MnCO₃ [P2/c, No. 13] | GW (G₀W₀@r2SCAN) | calculated direct band gap: 6.41 eV | calculated band gap with SOC: 6.28 eV | renormalisation factor Z at the valence-band maximum: 0.75 | quasiparticle residue at the bottom of the conduction band: 0.78
C₁₈H₁₈O₂S₂ [P2₁/c, No. 14] | HSE06 hybrid DFT | calculated direct band gap: 4.16 eV | calculated band gap with SOC: 3.97 eV
KMnPuSe₃ [Cmcm, No. 63] | HSE06 hybrid DFT | calculated direct band gap: 2.57 eV
LiTlS2 [Pna21] | r2SCAN meta-GGA | calculated direct band gap: 1.64 eV | calculated band gap with SOC: 1.63 eV
V₃Sb(PO₄)₆ [P1, No. 1] | r2SCAN meta-GGA | calculated direct band gap: 0.32 eV | calculated band gap with SOC: 0.30 eV
NaNiIO6 [P312] | HSE06 hybrid DFT | calculated direct band gap: 3.36 eV | calculated band gap with SOC: 3.19 eV | calculated direct band gap with SOC: 3.32 eV
Sr₃AlSbO₇ [I4mm, No. 107] | HSE06 hybrid DFT | calculated direct band gap: 3.45 eV | calculated band gap with SOC: 2.87 eV | calculated direct band gap with SOC: 3.44 eV
C₂₄H₂₄N₆O₈S₂Zn [P1̄, No. 2] | HSE06 hybrid DFT | calculated direct band gap: 2.83 eV | calculated band gap with SOC: 2.73 eV
AgAlS₂ [R3m, No. 160] | HSE06 hybrid DFT | calculated direct band gap: 2.78 eV | calculated band gap with SOC: 2.69 eV [measured: AgAlS2 (I-42d): band gap 3.13 eV (single crystal, room-temperature gap); AgAlS2 (chalcopyrite, I-42d): band gap 3.13 eV]
Li₃Mn₂Cl₇ [Cmc2₁, No. 36] | r2SCAN+U | calculated direct band gap: 4.76 eV
RbSrVCl₆ [P312, No. 149] | HSE06 hybrid DFT | calculated direct band gap: 3.11 eV
Li₃Tl₃ZnBr₈ [R3̄m, No. 166] | HSE06 hybrid DFT | calculated direct band gap: 3.39 eV | calculated band gap with SOC: 2.45 eV | calculated direct band gap with SOC: 3.19 eV
Li6FeO4 [P42/nmc] | HSE06 hybrid DFT | calculated direct band gap: 3.25 eV
ordered Rb₀.₄K₀.₆F [C2/m, No. 12] | r2SCAN meta-GGA | calculated direct band gap: 6.25 eV
LiAgF₆ [R3̄, No. 148] | HSE06 hybrid DFT | calculated direct band gap: 3.42 eV | calculated band gap with SOC: 3.41 eV
Rb₂BaCdSb₂ [Pmc2₁, No. 26] | r2SCAN+rVV10 | calculated direct band gap: 0.55 eV | calculated band gap with SOC: 0.38 eV